Calculated properties

Compound  Space group  System  Method  Remark  Result  observed
intermetallic LaPt4Al3  R-3m  +0.75% (11-20) biaxial strain  PET-OMat-S (machine-learned potential)  -  elastic strain energy 1.200 meV atom⁻¹; average in-plane normal stress (+ tensile, − compressive) 1.391 GPa  -
ordered Mg0.75Zn0.25Se  R-3m  -  DFT-r2SCAN  -  lowest zone-centre optic mode frequency (negative when imaginary) 50.86 1/cm; orientationally averaged electronic relative permittivity εr,∞ 6.674; mean long-wavelength refractive index 2.583  -
CaYAgS3 (calcium yttrium silver sulfide)  C2/m  -  DFT-PBEsol  -  formation energy -1.64 eV per atom  -
LaYIn2S6 (lanthanum yttrium indium sulfide)  Pmn21  -  DFT-PBEsol  -  formation energy -1.37 eV per atom  -
MgSO4  Cmcm  at 5 GPa  PBEsol+D3  -  calculated minimum direct band gap 6.186 eV  -
BaZnPH  P3m1  -  MACE-MPA-0+D3(BJ) (machine-learned potential)  -  lowest zone-centre optic mode frequency (negative when imaginary) 112.9 1/cm  -
PtCu4  I4/m  -  DFT-r2SCAN  -  mean density of states in a window of roughly ±0.2 eV centred on EF 0.312 states/eV per atom  -
A7 antimony  -  [1-100]–[0001] shear strain: +3.38%  DFT (LDA)  without LO-TO splitting  ω_max(Γ) 147 1/cm  unstrained Sb (rhombohedral beta-phase (grey arsenic type), R-3m): highest zone-centre phonon 149.2 cm⁻¹ (Raman spectroscopy)
WO2 (tungsten dioxide)  Fm-3m  -  SOGGA  -  average volume per atom 9.7 Å³/atom  WO2 (P21/c): volume 11.09 Å³/atom (diffraction)
Na2CaSnCl6 (sodium calcium tin chloride)  R3  -  DFT-HSE06  -  calculated E_gap 4.70 eV  -
BeCdO2  I-42d  +2% uniaxial strain along [100]  GLLB-SC  -  calculated minimum direct band gap 3.065 eV  -
intermetallic ScSn2  Cmcm  -  PET-OMAD-S (machine-learned potential)  without LO-TO splitting  ω_max(Γ) 214 1/cm  -
α-hafnium  -  -  DFT-r2SCAN  -  bulk resistivity × MFP, basal plane 15.14 10⁻¹⁶ Ω m²; ρλ figure of merit for c-axis transport 12.36 10⁻¹⁶ Ω m²  -
ScAg5Si (scandium silver silicide)  P4/mmm  -  MACE-MPA-0 (machine-learned potential)  -  formation energy 0.02 eV per atom  -
intermetallic In5Al  C2/m  -  DFT-HSE06  doubtful: it relaxed to a cell whose proportions differ from the given one's by over 8%  formation energy 0.08 eV per atom  -
Ti3TaIn2C2 (titanium tantalum indium carbide)  P3m1  -  DFT-PBEsol  -  average volume per atom 14.8 Å³/atom  -